DFT results

compound, space group, system, method, result, measured
Na2TaNbO6, R3, +2% biaxial strain in the (0001) plane, SevenNet-l3i5 (machine-learned potential), "energy relative to the unstrained cell 8.949 meV/atom; mean in-plane stress, positive in tension 5.270 GPa", -
Sn₂SiGe₇C₁₀, C2, shear strain of +1.5% between the [100] and [001] directions, GFN1-xTB (tight binding), electron effective mass 0.52 m_e, -
W₂AlCuO₈, C2/c, -, PET-MAD-S 1.6 (machine-learned potential), volume 10.4 Å³/atom, -
ZrPbO₂I₂, P4mm, -, PBE+D3(BJ), computed band gap 0.99 eV, -
Bi₃Au, Pm-3m, -, PBEsol, computed band gap 0.00 eV, -
PbSnO₃, Amm2, "-3.6% biaxial strain parallel to (001), zero out-of-plane strain", AM05, computed smallest direct gap 2.300 eV, "unstrained PbSnO3 (Fd-3m): band gap 2.8 eV (powder, UV-vis diffuse reflectance)"
Ni₂Pd₂GeSi₃, Pm, -, MACE-MPA-0 (machine-learned potential), shear modulus (Hill average) 63.83 GPa; Young's modulus (Hill average) 167.6 GPa, -
BiPb₂ScO₆, Amm2, constrained to the ScPb₂NbO₆ lattice, PBE, mean distance to the nearest neighbour 2.125 Å; mean distance from the Bi site to its 4 nearest neighbours 2.054 Å, -
Al₂GaAsSb₂, P3m1, -1.5% isotropic strain within the (0001) plane, SevenNet-0 (machine-learned potential), "energy relative to the unstrained cell 3.448 meV/atom; mean in-plane stress, positive in tension -1.349 GPa", -
Sn₆Cu₅Au, P-3m1, +3% isotropic strain within the (10-10) plane, PBEsol, volume 19.6 Å³/atom, -
Al₂GaB₂N₅, Cm, under uniaxial strain of +2% in the [001] direction, SevenNet-l3i5 (machine-learned potential), volume 8.9 Å³/atom, -
K2NiF4-type VSr₂O₄, -, -, PET-OMat-S (machine-learned potential), volume 13.9 Å³/atom, volume 13.22 Å³/atom (diffraction)